First-principles data

With DFT-r2SCAN, we obtain for a sulfur substitutional on selenium (next to 3 Cr and 1 Mn) in manganese chromium aluminum selenide Mn2Cr3AlSe8 (space group R-3m, no. 166) (site fraction 1/16) a unit cell dimension a of 7.532 angstrom, a lattice parameter c of 18.37 angstrom, an average bond length at the dopant site (4 nearest neighbors) of 2.455 angstrom and a volume change per atom of -0.929 %.
With DFT-r2SCAN, we obtain for a lead substitutional on gallium (11-fold site) in intermetallic Ti2RhGa3 (space group P63/mmc, no. 194) (site fraction 1/18) a unit cell dimension a of 4.331 angstrom, a lattice parameter c of 11.49 angstrom, an average bond length at the dopant site (11 nearest neighbors) of 2.905 angstrom and a volume change per atom of 2.062 %.
Calculations on Ni substituting for Co in Fe2CoPt3 (space group P4/mmm) (12.5% Ni) with DFT-r2SCAN yield a unit cell dimension a of 2.718 angstrom, a lattice parameter c of 22.28 angstrom, an average bond length at the dopant site (12 nearest neighbors) of 2.670 angstrom and a volume change per atom of 0.031 %.
With DFT-r2SCAN, we obtain for a scandium substitutional on calcium (8-fold site) in calcium nickel oxide Ca4NiO6 (space group R-3c, no. 167) (x_Sc = 6.25%) a unit cell dimension a of 9.076 angstrom, a lattice parameter c of 11.02 angstrom, an average bond length at the dopant site (8 nearest neighbors) of 2.342 angstrom and a volume change per atom of -1.017 %.
With DFT-r2SCAN, we obtain for a zinc substitutional on copper (site 2 of 2) in Cu3SbTe4 (space group I-42m, no. 121) (site fraction 1/12) a unit cell dimension a of 6.100 angstrom, a lattice parameter c of 12.14 angstrom, an average bond length at the dopant site (4 nearest neighbors) of 2.655 angstrom and a volume change per atom of 1.161 %.
Calculations on cadmium(II) oxide (space group P3m1, no. 156) with DFT-r2SCAN yield a unit cell dimension a of 3.620 angstrom and a lattice parameter c of 17.23 angstrom.
Calculations on a nickel substitutional on iridium in cesium barium iridium hydride CsBaIrH6 (space group F-43m, no. 216) (site fraction 1/8) with DFT-r2SCAN yield a unit cell dimension a of 8.358 angstrom, an average bond length at the dopant site (6 nearest neighbors) of 1.558 angstrom and a volume change per atom of -0.707 %.
With DFT-r2SCAN, we obtain for the thallium telluride Tl5Te3 (space group I4/mcm, no. 140) a unit cell dimension a of 9.091 angstrom and a lattice parameter c of 12.76 angstrom. Measurements on it find a = 8.93, c = 12.589 Å (diffraction).
With r2SCAN+rVV10, we obtain for Pt2Se3Te (space group P2/m) a unit cell dimension a of 6.599 angstrom, a lattice constant b of 3.813 angstrom, a lattice parameter c of 10.52 angstrom, a calculated density of 9.469 g/cm^3, a mean nearest-neighbour distance of 2.545 angstrom and a conventional unit cell angle β of 90.77 degrees.
With DFT-PBEsol, we obtain for an aluminum substitutional on nickel (site 1 of 4) in intermetallic Fe2PtNi2 (space group P4mm, no. 99) (x_Al = 12.5%) a unit cell dimension a of 2.590 angstrom, a lattice parameter c of 17.80 angstrom, an average bond length at the dopant site (12 nearest neighbors) of 2.561 angstrom and a volume change per atom of 0.964 %.
With DFT-r2SCAN, we obtain for P substituting for Se in Zn3SSeTe (space group Imm2) (1 in 5) a unit cell dimension a of 4.055 angstrom, a lattice constant b of 3.971 angstrom, a lattice parameter c of 17.31 angstrom, an average bond length at the dopant site (4 nearest neighbors) of 2.294 angstrom and a volume change per atom of -0.974 %.
Calculations on a lead substitutional on molybdenum in beta-molybdenum digermanide (space group I4/mmm, no. 139) (x_Pb = 11.1%) with DFT-r2SCAN yield a unit cell dimension a of 3.383 angstrom, a lattice parameter c of 8.340 angstrom, an average bond length at the dopant site (10 nearest neighbors) of 2.891 angstrom and a volume change per atom of 5.768 %.